compound & symmetry & method & calculated band gap [eV] & measured \\
\hline
Ba2Ru3O9 & I23 & r2SCAN & 0.0 & - \\
RuCa$_{2}$SbO$_{7}$ & Imma, No. 74 & HSE06 & 2.3 & - \\
Pd$_5$As$_3$ & Pbam, No. 55 & r2SCAN+rVV10 & 0.0 & Pd5As3 (phase not stated): band gap = 0 eV (a metal, no gap) \\
HgGa2S2 & P-3m1 & r2SCAN+rVV10 & 0.2 & - \\
Cu$_3$NiO$_6$ & C2/m, No. 12 & r2SCAN+U & 0.0 & - \\
YAl2O3N & Cmcm & HSE06 & 3.8 & - \\
ordered P$_2$Se$_{0.75}$S$_{4.25}$ & C2, No. 5 & TASK & 2.9 & - \\
Li2Ba2O3 & I4/mmm & DD-RSH-CAM with spin-orbit coupling & 4.8 & - \\
Au$_3$AlO$_4$ & P-1, No. 2 & HSE06 & 0.5 & - \\
Mn13Si3 & P4mm & r2SCAN & 0.0 & - \\
Mn$_2$VGa & Fm-3m, No. 225 & r2SCAN & 0.0 & - \\
YRuO$_4$ & P2$_1$/c, No. 14 & HSE06 & 1.9 & - \\
La3Ni & Cmcm & r2SCAN & 0.0 & - \\
AgCo$_2$O$_4$ & C2/m, No. 12 & HSE06 & 0.4 & - \\
NiSi$_2$O$_5$ & P1, No. 1 & r2SCAN+U & 3.6 & - \\
Fe$_3$As & P6$_3$/mmc, No. 194 & PBEsol & 0.0 & - \\
VMo$_2$N$_4$ & Pnnm, No. 58 & r2SCAN & 0.0 & - \\
CsV$_2$Se$_2$ & I4/mmm, No. 139 & r2SCAN+rVV10 & 0.0 & - \\
LaCu$_7$O$_{12}$ & Im-3, No. 204 & r2SCAN+U & 0.0 & - \\
YMoO3 & Pnma & HSE06 & 2.7 & - \\
La$_2$WO$_5$(O$_2$) & Pnma, No. 62 & r2SCAN+rVV10 & 1.9 & - \\
Be$_4$Ge$_5$Sb$_6$Se & F-43m, No. 216 & HSEsol & 0.5 & - \\
ScSiTe$_3$ & R-3, No. 148 & HSE06 & 1.3 & - \\
barium carbonate & P-62m, No. 189 & DD-r2SCANH with spin-orbit coupling & 7.1 & - \\
YCu3O6 & C2/m & r2SCAN & 0.5 & - \\
Mo$_4$C & P2$_1$, No. 4 & r2SCAN & 0.0 & - \\
FeCoIrPt & P4$_2$/mmc, No. 131 & r2SCAN & 0.0 & - \\
Sn3GeS4 & R3 & HSE06 & 2.0 & Ge0.25Sn0.75S (Pnma): band gap = 1.27 eV (nanostructure, diffuse reflectance) \\
Fr$_3$OI & Pm-3m, No. 221 & HSE06 & 0.9 & - \\
YTa$_3$N$_6$ & P2$_1$/c, No. 14 & r2SCAN & 1.5 & - \\
MgNiFeSnSe$_4$ & P6$_3$mc, No. 186 & r2SCAN+rVV10 & 0.0 & - \\
YAg$_2$ScO$_4$ & P2$_1$/m, No. 11 & r2SCAN & 2.7 & - \\